Simulation summary

Task: estimate the DFT (r2SCAN) result for Bi2S3O10 (C2/c).
Answer: volume 14 Å³ per atom

Q: What does DFT (PBEsol) give for AgCdGaTe2Se (Cc) (+3% biaxial strain in the (100) plane) (remark: doubtful: the gap is so narrow that the bands may be crossed or inverted)?
A: The computed smallest direct gap is 0.209 eV.

Task: estimate the r2SCAN+D3(BJ) result for C2H6N10O2 (P-1) (remark: doubtful).
Answer: hole mass (harmonic mean over directions) 4.908 m_e

Task: estimate the DFT (r2SCAN) result for Nb2V2W (R-3m, #166) (lattice fixed to that of V2WMn2).
Answer: density of states within about 0.2 eV of the Fermi level 0.903 states/eV per atom, shear modulus (Hill average) 66.37 GPa, Young's modulus (Hill average) 189.4 GPa, elastic constant C11 515.0 GPa, elastic constant C12 386.5 GPa and elastic constant C13 393.4 GPa

Task: estimate the hybrid DFT (HSE06) result for CoInMn2N (P4/mmm, #123).
Answer: magnetic moment 1.6 μB per atom

Task: estimate the GW (G0W0 from r2SCAN) result for Al5In2N8Sc (Cm, #8).
Answer: computed band gap 3.3 eV

Q: What does DFT (r2SCAN) give for Sr4Cu6AlGa (Fmm2)?
A: The formation energy is -0.1 eV per atom.

Task: estimate the PET-MAD-S 1.6 (machine-learned potential) result for S5Se3Ta4 (Cm, #8) (58% unlike-species pairs, Cm ordering) (remark: doubtful: it includes the strain energy of another functional's geometry).
Answer: formation energy -1.1 eV per atom

Q: What does DD-RSH-CAM give for LiGaC4N4 (P-43m)?
A: The computed smallest direct gap is 11.08 eV.

Task: estimate the DFT (r2SCAN) result for CGeLaZn2 (Cmcm, #63) ((001) biaxial strain, ε = -0.8%).
Answer: volume 17 Å³ per atom

Q: What does DFT (PBEsol) give for NbSn4 (I-42m, #121) (lattice fixed to that of VSn4)?
A: The mean distance to the nearest neighbour is 2.745 Å and the mean distance from the Nb site to its 8 nearest neighbours is 2.756 Å.

Q: What does HSE06+D3 give for Br6C6 (P2_1/c, #14) (lattice fixed to that of C6I6)?
A: The computed band gap is 3.8 eV.

Q: What does HSE12s give for Al6FeGa2 (P-62m, #189) (remark: doubtful: it relaxed to a cell whose proportions differ from the given one's by over 8%)?
A: The volume is 16 Å³ per atom.

Task: estimate the DFT (r2SCAN) result for Al2HgPo4 (I-4, #82) ((001) biaxial strain, ε = +1%).
Answer: energy relative to the unstrained cell 0.643 meV/atom and mean in-plane stress, positive in tension 0.309 GPa

Task: estimate the vdW-DF3-opt2 result for AlCu3GaHf2Ni (P3m1, #156) (5 GPa).
Answer: density of states within about 0.4 eV of the Fermi level 0.428 states/eV per atom

Task: estimate the DFT (LDA) result for In8RhU2 (P4/mmm, #123) (remark: not the ground state; doubtful: it includes the strain energy of another functional's geometry).
Answer: formation energy -0.1 eV per atom

Task: estimate the PET-MAD-S 1.6 (machine-learned potential) result for GaIn2Sb3 (C2/c, #15).
Answer: bulk modulus 53 GPa

Task: estimate the DFT (PBEsol) result for vysotskite (palladium sulfide) (+1.2% axial strain in the [100] direction).
Answer: volume 17 Å³ per atom
As measured, unstrained PdS (P42/m) has a volume of 17.07 Å³/atom (diffraction).

Task: estimate the DFT (LDA) result for HfNbSe6Zr (P3m1, #156) (remark: doubtful: it includes the strain energy of another functional's geometry).
Answer: formation energy -0.8 eV per atom

Q: What does BEEF-vdW give for MnNi5Pd2 (I4/mmm, #139)?
A: The density of states within about 0.2 eV of the Fermi level is 1.214 states/eV per atom, the spin polarisation near the Fermi level is -26.63 % and the largest spin moment on one atom is 3.266 μB.

Q: What does DFT (PBEsol) give for Co4GaSc5 (P4/mmm, #123) (+2.4% axial strain in the [100] direction)?
A: The lattice constant c is 15.69 Å, the density is 5.719 g/cm³, the mean distance to the nearest neighbour is 2.688 Å, the shortest distance from Sc to its first shell of neighbours is 2.652 Å, the longest distance from Sc to its first shell of neighbours is 3.183 Å and the mean transverse strain is -0.800 %.

Task: estimate the DFT (PBEsol) result for CaAl2As2 (R-3m).
Answer: shear modulus (Hill average) 39.72 GPa, Young's modulus (Hill average) 98.15 GPa, elastic constant C11 125.5 GPa, elastic constant C12 29.99 GPa, elastic constant C13 34.61 GPa and elastic constant C33 108.3 GPa

Task: estimate the DFT (r2SCAN) result for LaSSe2Yb (Cmc2_1, #36) (+1.5% axial strain in the [010] direction).
Answer: electron effective mass 0.56 electron masses

Q: What does DFT (r2SCAN) give for Ag4ScSr2YZn4 (C2/m, #12) (remark: doubtful: the result may have an error that comes from the set-up or the analysis)?
A: The mean distance from the Ag site to its first shell of neighbours is 2.792 Å.